HfV3Si2C2 [P3m1] was studied in r2SCAN+SOC, where its volume equals 12.2 Å³ per atom.

Within DFT (PBEsol), wurtzite GaSb [P63mc] is found to have a volume of 28.5 Å³ per atom.

La2AgP2O [C2/m] was studied in r2SCAN+D3(BJ)-ATM, where its volume equals 21.0 Å³ per atom.

Within GAM, Hf5S [C2/m] is found to have a volume of 21.2 Å³ per atom.

Within revTPSS, ordered W0.5Mo0.5Pt [Pmmm] is found to have a volume of 15.0 Å³ per atom.

MgHgTe2 [I-42d] was studied in SCAN, where its volume equals 33.8 Å³ per atom.

Within CHGNet 0.3.0 (machine-learned potential), In7PAs6 [R3m] (external pressure of 4 GPa) (remark: doubtful: it relaxed to a cell whose proportions differ from the given one's by over 8%) is found to have a volume of 26.7 Å³ per atom.

Hf3CO2 [Immm] (-1% biaxial strain in the (001) plane) was studied in r2SCAN meta-GGA, where its volume equals 12.0 Å³ per atom.

When SiO2 (C2221) at ambient pressure is measured, the volume is 15.08 Å³/atom (diffraction). Within HSE06 hybrid DFT, orthorhombic tridymite (SiO2) [C2221] (external pressure of 4.5 GPa) is found to have a volume of 13.1 Å³ per atom.

BaMg3O4 [Pm-3m] was studied in DFT (PBEsol), where its volume equals 13.4 Å³ per atom.

Within HSE06 hybrid DFT, MgZr2Rh [P4mm] (at 3 GPa) is found to have a volume of 19.0 Å³ per atom.

Within BLYP, HfZr2Pd [P4/mmm] is found to have a volume of 21.4 Å³ per atom.

AgSn [Cmcm] was studied in PET-MAD-S 1.6 (machine-learned potential) (remark: doubtful: it relaxed to a cell whose proportions differ from the given one's by over 8%), where its volume equals 21.8 Å³ per atom.

In experiments on AgAlO2 (P63/mmc), the volume is 11.09 Å³/atom (diffraction). 2H delafossite AgAlO2 was studied in PBEsol+D3(BJ), where its volume equals 10.7 Å³ per atom.

Within r2SCAN+SOC, TaNb5S6 [P-31m] (+1% biaxial strain in the (0001) plane) is found to have a volume of 15.7 Å³ per atom.

Within PET-OMat-S (machine-learned potential), GaIn3As2PSb [Pm] is found to have a volume of 29.1 Å³ per atom.

Within rMS-RPBEl, AgSc4Zr [P4/mmm] is found to have a volume of 23.6 Å³ per atom.

In experiments on unstrained CuGaCl4 (P-42c), the volume is 24.90 Å³/atom (288 K, diffraction). Within MACE-MPA-0 (machine-learned potential), CuGaCl4 [I-4] (under biaxial strain of -1% in the (001) plane) (remark: doubtful: it relaxed to a cell whose proportions differ from the given one's by over 8%) is found to have a volume of 28.9 Å³ per atom.

Within WC, YCuZn4 [R3m] is found to have a volume of 15.9 Å³ per atom.

CdZn3Se3Te [P3m1] (+1.5% uniaxial strain parallel to [11-20]) was studied in WC, where its volume equals 25.1 Å³ per atom.

Sc3SbS3 [Cm] was studied in DFT (PBEsol), where its volume equals 30.7 Å³ per atom.

As measured, HfO2 (P21/c) at ambient pressure has a volume of 11.53 Å³/atom (diffraction). Within DFT (PBEsol), monoclinic HfO2 [P21/c] (external pressure of 2 GPa) is found to have a volume of 11.3 Å³ per atom.

Within PET-MAD-S 1.6 (machine-learned potential), GaAl6BN8 [F-43m] is found to have a volume of 10.0 Å³ per atom.

PdSnSe2 [R-3m] was studied in PET-OMAD-S (machine-learned potential), where its volume equals 20.8 Å³ per atom.